Lattice constant c, by material and method

Be12Pd (I4/mmm)
- calculated, DFT-r2SCAN: 4.179 Å
- expt.: 4.251 Å (ThMn12 type)

V5Sb4 (I4/m)
- calculated, DFT-r2SCAN: 3.465 Å
- expt.: 3.5 Å (Ti5Te4 type)

In2S3 (R-3c)
- calculated, DFT-PBEsol: 17.6 Å
- calculated, DFT-r2SCAN: 17.73 Å
- calculated, DFT-PBE: 17.89 Å
- expt.: 17.57 Å (diffraction)

PrNi2Si2 (I4/mmm)
- calculated, DFT-PBE: 9.517 Å
- expt.: 9.626 Å (diffraction)
- expt.: 9.619 Å (diffraction)